DFT results

[LDA (VWN)] HfTaCSb in P63mc, hexagonal: density of states within about 0.2 eV of the Fermi energy = 0.282 states/eV per atom
[PET-OMAD-S (machine-learned potential)] rock-salt tin arsenide in Fm-3m, cubic, under an applied pressure of 3 GPa: longitudinal wave speed cL in a polycrystal = 4.165 km/s, transverse wave speed cT in a polycrystalline solid = 2.097 km/s, Debye temperature (elastic) = 248.5 K; vs experiment: SnAs (Fm-3m) at ambient pressure: Debye temperature 235 K (calorimetric)